[LDA] YScN2 (space group Pmmn): unit cell dimension a = 3.266 angstrom, cell parameter along the b axis = 4.659 angstrom, c = 6.559 angstrom, theoretical density = 5.386 g/cc, mean nearest-neighbour (NN) spacing = 2.268 angstrom, mean bond length at the Y site for 6-fold coordination = 2.361 angstrom
[PBE] orthorhombic In5GaN6 (space group Pmm2, orthorhombic): unit cell dimension a = 3.503 angstrom, cell parameter along the b axis = 10.56 angstrom, c = 4.964 angstrom
[PBEsol] Ge3N4 (space group I-43d), Bi substituting for Ge, 1 in 12: unit cell dimension a = 6.935 angstrom, average bond length at the dopant site (4 nearest neighbors) = 2.174 angstrom, relative change in mean atomic volume = 4.361 %
[PBE] indium monotelluride-I: unit cell dimension a = 8.634 angstrom, c = 7.229 angstrom, theoretical density = 5.975 g/cc, mean nearest-neighbour (NN) spacing = 3.049 angstrom, shortest interatomic distance = 2.860 angstrom; vs measured: a = 8.437, c = 7.139 Å (TlSe type, tetragonal), density 6.29 g/cm³ (298 K)
[LDA] germanium: unit cell dimension a = 5.632 angstrom, theoretical density = 5.402 g/cc, mean nearest-neighbour (NN) spacing = 2.439 angstrom, mean bond length at the Ge site for 4-fold coordination = 2.439 angstrom; vs measured: a = 5.658 Å (diamond, table headed low temperature), density 5.32 g/cm³ (fcc, 293 K)
[PBE] Ni2AsI (space group P-6m2): unit cell dimension a = 3.734 angstrom, c = 6.036 angstrom, theoretical density = 7.274 g/cc, mean nearest-neighbour (NN) spacing = 2.507 angstrom, shortest interatomic distance = 2.369 angstrom
[PBE] Cu2ZnSnS4 (space group I-4): unit cell dimension a = 5.475 angstrom, c = 10.94 angstrom; vs measured: a = 5.434, c = 10.842 Å (kesterite, X-ray powder diffraction)
[PBE] orthorhombic ordered Ge0.75Si0.25O2 (space group Cmmm, orthorhombic): unit cell dimension a = 6.239 angstrom, cell parameter along the b axis = 6.264 angstrom, c = 5.708 angstrom
[r2SCAN] trigonal TaWSi2C4 (space group P3m1, trigonal), boron at the carbon position (BC) (next to 3 Si and 1 Ta), 1 in 16: unit cell dimension a = 3.191 angstrom, c = 10.94 angstrom, average bond length at the dopant site (4 nearest neighbors) = 2.027 angstrom, relative change in mean atomic volume = 1.038 %
[PBE] tetragonal Al4P2AsSb (space group P-42m, tetragonal): unit cell dimension a = 5.738 angstrom, c = 5.747 angstrom
[PBE+D3(BJ)] trigonal TaMoSe3Te (space group P3m1, trigonal), antimony at the tellurium position (SbTe), 1 in 4: unit cell dimension a = 3.344 angstrom, c = 13.15 angstrom, average bond length at the dopant site (3 nearest neighbors) = 2.939 angstrom, relative change in mean atomic volume = -1.440 %
[r²SCAN+rVV10] SnGe4STe4 (space group Cm), Sb substituting for Te (site 2 of 4), 1 in 12: unit cell dimension a = 7.116 angstrom, cell parameter along the b axis = 4.163 angstrom, c = 17.91 angstrom, average bond length at the dopant site (3 nearest neighbors) = 2.765 angstrom, relative change in mean atomic volume = -1.779 %
[r2SCAN] AlB2-type ZrB2 (space group P6/mmm), Ta substituting for Zr, 1 in 8: unit cell dimension a = 3.156 angstrom, c = 3.518 angstrom, average bond length at the dopant site (12 nearest neighbors) = 2.511 angstrom, relative change in mean atomic volume = -1.657 %
[PBEsol] Al6Te2SSe3, antimony at the selenium position (SbSe) (site 2 of 2) in a sheet, 1 in 9: unit cell dimension a = 6.648 angstrom, out-of-plane distance between the outermost atoms = 5.178 angstrom, average bond length at the dopant site (3 nearest neighbors) = 2.607 angstrom, areal strain based on area per atom = 1.840 %
[PBE] tetragonal RbKBrI (space group P4/mmm, tetragonal), barium at the rubidium position (BaRb), 25% Ba: unit cell dimension a = 5.054 angstrom, c = 7.276 angstrom, average bond length at the dopant site (6 nearest neighbors) = 3.376 angstrom, relative change in mean atomic volume = 3.678 %
[PBEsol] α-lithium nitride: unit cell dimension a = 3.608 angstrom, c = 3.846 angstrom; vs measured: a = 3.665, c = 3.89 Å (Li3N type, hP4)
[r2SCAN] orthorhombic IrCuAl2 (space group Cmme, orthorhombic): unit cell dimension a = 5.069 angstrom, cell parameter along the b axis = 8.055 angstrom, c = 5.206 angstrom; vs measured: a = 5.065 Å (X-ray powder diffraction, on the paper's own axes)
[PBEsol] orthorhombic CdHgZnTe3 (space group Imm2, orthorhombic): unit cell dimension a = 4.488 angstrom, cell parameter along the b axis = 4.496 angstrom, c = 19.16 angstrom, theoretical density = 6.537 g/cc, mean nearest-neighbour (NN) spacing = 2.731 angstrom, shortest interatomic distance = 2.658 angstrom
[PBE] cubic tellurium (space group Pm-3m, cubic): unit cell dimension a = 3.201 angstrom, theoretical density = 6.460 g/cc, mean nearest-neighbour (NN) spacing = 3.201 angstrom, mean bond length at the Te site for 6-fold coordination = 3.201 angstrom; vs measured: Te (amorphous): density 6.015 g/cm³ (brown form, given as specific gravity)
[PBEsol] cubic MnCoSn2 (space group Fm-3m, cubic) (remark: not the ground state): unit cell dimension a = 6.310 angstrom
[PBEsol] orthorhombic ruthenium diboride: unit cell dimension a = 2.850 angstrom, cell parameter along the b axis = 4.625 angstrom, c = 4.024 angstrom, theoretical density = 7.683 g/cc, mean nearest-neighbour (NN) spacing = 1.928 angstrom, shortest interatomic distance = 1.814 angstrom; vs measured: a = 4.645, b = 2.865, c = 4.046 Å (orthorhombic layered, puckered boron honeycomb, powder x-ray diffraction, on the paper's own axes), density 7.567 g/cm³ (X-ray)
[PBE] Ni3Ag3Al2 (space group Pmm2), Cd substituting for Al (site 1 of 2), 12.5% Cd: unit cell dimension a = 4.390 angstrom, cell parameter along the b axis = 5.531 angstrom, c = 4.746 angstrom, average bond length at the dopant site (12 nearest neighbors) = 2.750 angstrom, relative change in mean atomic volume = 1.444 %
[PBEsol] orthorhombic Mg2ScTa (space group Pmm2, orthorhombic), niobium at the tantalum position (NbTa), 12.5% Nb: unit cell dimension a = 2.896 angstrom, cell parameter along the b axis = 5.273 angstrom, c = 5.272 angstrom, average bond length at the dopant site (12 nearest neighbors) = 3.053 angstrom, relative change in mean atomic volume = 0.040 %
[PBEsol] Al2GaBNP3 (space group Amm2), Si substituting for N, 1 in 4: unit cell dimension a = 3.519 angstrom, cell parameter along the b axis = 7.096 angstrom, c = 10.34 angstrom, average bond length at the dopant site (4 nearest neighbors) = 2.353 angstrom, relative change in mean atomic volume = 3.900 %
[PBEsol] GaAl3O6 (space group R3), Sn substituting for Al (site 1 of 3), 1 in 12: unit cell dimension a = 4.908 angstrom, c = 13.22 angstrom, average bond length at the dopant site (6 nearest neighbors) = 2.156 angstrom, relative change in mean atomic volume = 3.984 %
[PBE+D3(BJ)] HfTiSn2S8 (space group P3m1): unit cell dimension a = 3.582 angstrom, c = 22.92 angstrom
[PBEsol] zinc-blende tin carbide (space group F-43m, cubic), boron at the carbon position (BC), 25% B: unit cell dimension a = 5.093 angstrom, average bond length at the dopant site (4 nearest neighbors) = 2.220 angstrom, relative change in mean atomic volume = 3.602 %
[PBE] monoclinic ordered Mg0.5Zn0.5O (space group Cm, monoclinic): unit cell dimension a = 21.63 angstrom, cell parameter along the b axis = 3.299 angstrom, c = 5.692 angstrom
[PBEsol] monoclinic ordered Ge0.5Si2.5N4 (space group Pm, monoclinic), carbon at the nitrogen position (CN) (site 3 of 8), 1 in 16: unit cell dimension a = 7.678 angstrom, cell parameter along the b axis = 2.954 angstrom, c = 7.745 angstrom, average bond length at the dopant site (3 nearest neighbors) = 1.826 angstrom, relative change in mean atomic volume = 1.120 %
[r2SCAN] chalcopyrite BeSnAs2 (space group I-42d, tetragonal), indium at the tin position (InSn), 10% In: unit cell dimension a = 5.614 angstrom, c = 11.27 angstrom, average bond length at the dopant site (4 nearest neighbors) = 2.621 angstrom, relative change in mean atomic volume = -0.152 %
[r2SCAN] orthorhombic TaNbMo2Al12 (space group Pmmm, orthorhombic): unit cell dimension a = 3.791 angstrom, cell parameter along the b axis = 7.660 angstrom, c = 8.412 angstrom
[PBE] tetragonal BaSnTi2O6 (space group I4mm, tetragonal): unit cell dimension a = 5.441 angstrom, c = 9.876 angstrom, theoretical density = 5.086 g/cc, mean nearest-neighbour (NN) spacing = 2.000 angstrom, mean bond length at the Sn site for 4-fold coordination = 2.310 angstrom